formula, space group, case, theory, remark, result, measured
orthorhombic CsPbBr3, Pnma, -, DFT (LDA), -, volume 34.2 Å³ per atom, "volume 39.66 Å³/atom (293 K, diffraction)"
CuPtTeS, I-4m2, -, LAK, doubtful: it includes the strain energy of another functional's geometry, energy of mixing from PtCuTe2 and PtCuS2 in the P4/mmm structure 65.01 meV/atom, -
ordered W0.5Mo0.5O3, Pmn2_1, "sheet, 2 layers", DFT-PBE, -, electron affinity 7.64 eV, -
ordered In0.8Ga0.2As, Cm, "neutral In vacancy defect (Vac_{In}) (site 2 of 4), 30-atom cell", DFT-PBEsol, -, computed gap between filled and empty levels 0.000 eV, -
MoNbSe4, Cm, "sheet, 2 layers", PBE+D3(BJ), -, work function 5.50 eV, -
CuLa3GeSe7, P6_3, "neutral Ge antisite on the Se site (Ge_{Se}) (site 1 of 3), 24-atom cell, from the pure elements", DFT-PBE, -, formation energy 2.99 eV, -
Al4Sb3As, P-43m, -, PET-OMat-S (machine-learned potential), -, shear modulus (Hill average) 30.33 GPa; Young's modulus (Hill average) 76.11 GPa; highest zone-centre vibration of the computed cell 341.4 cm⁻¹; energy of mixing from AlSb and AlAs in the F-43m structure 20.61 meV/atom, -
VTiO4, Cmmm, "(100) surface, 13.0 Å film", DFT-PBE, -, density of states within about 0.2 eV of the Fermi level 0.268 states/eV per atom; spin polarisation near the Fermi level 99.01 %; largest spin moment on one atom 0.972 μB, -
ordered BeSi0.5Ge0.5As2, I-4, -, PBE0, -, computed widest gap near the Fermi level 1.867 eV; computed gap between filled and empty levels 1.867 eV, -
AlGa3As4, Pm-3m, -, DFT (LDA), -, density of states within about 0.4 eV of the Fermi level 0.482 states/eV per atom, -
Ti2WNbO8, Immm, "(001) surface, 10.2 Å film", DFT-PBEsol, -, work function 4.28 eV, -
ordered GaAs0.25P0.25Sb0.5, Pm, -, DFT-PBE, -, mean distance from As to its 4 nearest neighbours 2.502 Å; mean distance from P to its 4 nearest neighbours 2.437 Å, -